| Crystal | Space group | Method | Cell volume per atom [Å³ per atom] | experiment |
|---|---|---|---|---|
| MgAl2Se4 | I-42m, #121 | DFT-r2SCAN | 25 | - |
| AgZn4 | C2/m, #12 | optPBE-vdW | 16 | - |
| β-Sn | I41/amd | GFN1-xTB (tight binding) | 22 | volume 27.06 Å³/atom (298 K, diffraction) |
| CsLi3Br4 | Pm-3m | DFT (LDA) | 30 | - |